First-principles data

Formula  Space group  System  Theory  Remark  Result  lab value
trigonal ordered SrBr$_{0.5}$I$_{1.5}$  P3m1, no. 156  -  PBE+D3(BJ)  -  C$_{13}$ 8.84 GPa; C$_{33}$ 15.27 GPa; C$_{44}$ 5.65 GPa; polycrystalline Poisson's ratio ν (Hill average) 0.293  -
NbTa3  Cmmm  on the lattice of NbW3  LDA+SOC  -  average DOS within approximately ±0.2 eV of the Fermi level 1.340 states/eV per atom; mean Fermi speed 4.710 10⁵ m/s  -
rhombohedral CdPb$_{3}$SSe$_{3}$  R3m, no. 160  -2% equibiaxial strain in (0001)  PBEsol  -  calculated smallest direct gap 0.389 eV  -
trigonal ordered Cd$_{0.5}$Zn$_{0.5}$Se  P3m1, no. 156  -  PBE+D3  -  lowest zone-center optical phonon frequency (negative if imaginary) 38.06 1/cm  -
hexagonal AlC$_{6}$Ta$_{8}$Zr  P$\bar{6}$m2, no. 187  -0.8% equibiaxial strain in (0001)  PBEsol  -  lattice parameter along the a axis 3.087 angstrom; unit-cell parameter c 24.99 angstrom; volumetric mass density 13.19 g/cm³; mean NN distance 2.275 angstrom; minimum first-shell distance around Al 2.862 angstrom; maximum first-shell bond length around aluminum 3.087 angstrom  -
cubic Br$_{6}$Cs$_{3}$Sc  Fm$\bar{3}$m, no. 225  -  MS2  -  calculated smallest direct gap 3.929 eV  -
triclinic Br$_{2}$Cl$_{6}$TaY  P1, no. 1  uniaxially strained by +1% along [001]  PBE+D3(BJ)  doubtful  CBM effective mass 2.23 m0  -
double perovskite AgAsBr$_{6}$Cs$_{2}$  -  -  PBE  -  mean atomic volume 34.2 A^3/atom  -
monoclinic AlAs$_{6}$In$_{5}$  Cm, no. 8  -  MACE-MPA-0 (machine-learned potential)  without LO-TO splitting  top zone-centre optical mode 323 1/cm  -
monoclinic AlInSe$_{2}$Te  Cm, no. 8  uniaxially strained by +1.5% along [100]  r²SCAN+rVV10  -  average DOS within approximately ±0.2 eV of the Fermi level 0.059 states/eV per atom  -
monoclinic HfCl$_{4}$ (hafnium tetrachloride)  P2/c, no. 13  uniaxially strained by +2% along [100]  PET-MAD-S 1.6+D3(BJ) (machine-learned potential)  -  E$_{strain}$ 0.463 meV atom⁻¹; uniaxial tensile stress (negative in compression) 0.258 GPa  -
orthorhombic Co$_{6}$GeSi$_{5}$  Pmm2, no. 25  -  AM05  -  average DOS within approximately ±0.4 eV of the Fermi level 0.763 states/eV per atom; electron spin polarization in an energy window around E$_{F}$ -3.98 %; maximum site-projected spin moment 0.282 Bohr magnetons  -
Al3InP4  P-43m  +0.5% biaxial strain in the (001) plane  SevenNet-l3i5 (machine-learned potential)  -  mean atomic volume 22.3 A^3/atom  -
rutile germanium dioxide  -  -  PBE  -  volumetric mass density 5.938 g/cm³; mean NN distance 1.901 angstrom; lattice parameter along the a axis 4.486 angstrom; unit-cell parameter c 2.908 angstrom; minimum distance from Ge to any other atom 1.901 angstrom  density 6.239 g/cm³ (tetragonal, 298 K), a = 4.394, c = 2.852 Å (rutile)
cubic perovskite cesium cadmium fluoride  Pm$\bar{3}$m, no. 221  +3% equibiaxial strain in (111)  HSE06@PBE  -  calculated smallest direct gap 6.020 eV  -
orthorhombic BN (boron nitride)  Fmm2, no. 42  -  LDA  -  mean atomic volume 8.8 A^3/atom  BN (F-43m): volume 5.91 Å³/atom (diffraction)
trigonal Ag$_{2}$Cu$_{3}$Ni$_{3}$Pd$_{4}$  P3m1, no. 156  -  MACE-MPA-0 (machine-learned potential)  -  C$_{11}$ 224.2 GPa; C$_{12}$ 111.3 GPa; C$_{13}$ 82.61 GPa; C$_{33}$ 195.2 GPa; C$_{44}$ 15.45 GPa  -
tetragonal AsBa$_{2}$O$_{6}$Ta  P4/mmm, no. 123  -  MACE-MPA-0 (machine-learned potential)  -  E$_{f}$ -2.62 eV per atom  -
3C-silicon carbide  F$\bar{4}$3m, no. 216  -2% equibiaxial strain in (001)  PET-MAD-S 1.6+D3(BJ) (machine-learned potential)  -  E$_{strain}$ 10.55 meV atom⁻¹; direction-averaged in-plane stress σ$_{ip}$ (positive for tension) -8.510 GPa  -
CrCo2Al  Fm-3m  +2.4% biaxial strain in the (001) plane, other dimensions held  PBEsol  doubtful  E$_{strain}$ 17.95 meV atom⁻¹  -
RbCaI3  Pnma  -  PET-OMAD-S (machine-learned potential)  -  mean atomic volume 40.2 A^3/atom  -
CuMn2AsSe4  Cm  +1% biaxial strain in the (001) plane  PBEsol  -  mean atomic volume 22.7 A^3/atom  -
rhombohedral Mg$_{4}$S$_{2}$Te$_{3}$Zn  R3m, no. 160  -  PET-OMat-S (machine-learned potential)  -  polycrystalline shear modulus in the Voigt-Reuss-Hill approximation 15.67 GPa; Young's modulus (Voigt–Reuss–Hill average) 41.76 GPa; polycrystalline Poisson's ratio ν (Hill average) 0.332; speed of sound (longitudinal, polycrystalline) 4.205 km/s; transverse elastic wave velocity in the polycrystal 2.108 km/s; Debye temperature from elastic wave velocities 229.9 K  -
rhombohedral AlO$_{3}$Ti  R32, no. 155  -  PBEsol  -  mean atomic volume 9.4 A^3/atom  -